Formula  Symmetry  experimental value  Method  Remark  Result
spinel CdCr2O4  -  -  DFT-HSE06  -  calculated band-gap energy 3.95 eV
monoclinic MnWO4  P2/c  -  SCAN  in its own antiferromagnetic order  magnetic moment per atom 0.00 Bohr magnetons per atom
cubic Mn3Al2Si3O12  Ia-3d  volume 9.83 Å³/atom (293 K, diffraction)  r2SCAN+U  -  volume 9.8 A^3/atom
trigonal Sr5Nb4O15  P-3c1  -  HSE06+D3  of the electrons alone, at long wavelengths  optical index n 2.06; linear birefringence 0.124
orthorhombic Ag2PdO2  Immm  -  HSEsol  -  calculated E_g^dir 2.25 eV
CdCl2-type NiI2  -  a = 3.9 Å (rhombohedral layered, hexagonal setting, XRD)  OFR2  -  a-axis lattice constant 3.894 angstrom; lattice parameter c 19.993 angstrom
hexagonal DyCuGe  P63mc  -  AM05  -  volume 18.1 A^3/atom
rhombohedral BiFeO3  R3c  -  revTPSS  -  calculated E_g^dir 1.20 eV
B2 RuAl  Pm-3m  -  r2SCAN+rVV10  -  second-order elastic constant C33 354 GPa; second-order elastic constant C44 138 GPa; second-order elastic constant C66 138 GPa
CdSiP2  I-42d  bulk modulus 97 GPa (chalcopyrite)  BEEF-vdW  -  bulk modulus B 74 GPa
defect chalcopyrite HgIn2Te4  I-4  -  HSEsol  -  formation energy from the elements -0.40 eV/atom
BaFeSi4O10  P4/ncc  -  rev-vdW-DF2  -  spin moment per Fe atom 3.32 μ_B